Calculated properties

## Hf2TaGe2 (P4/mbm)
PBEsol results
cell volume per atom: 17.5 A^3/atom

## β-GaSe (P6_3/mmc)
r2SCAN+D3(BJ) results
cell volume per atom: 24.5 A^3/atom
expt.: volume 24.24 Å³/atom (diffraction)

## B2SbAs (Cm), Cm site ordering, fraction of unlike pairs = 50%
PET-MAD-S 1.6 (machine-learned potential) results
cell volume per atom: 15.8 A^3/atom

## C10H6Se2 (P-1), under an applied pressure of 0.5 GPa
HSE06+D3 results
cell volume per atom: 11.7 A^3/atom
expt.: C10H6Se2 (P-1) at ambient pressure: volume 12.25 Å³/atom (298 K, diffraction)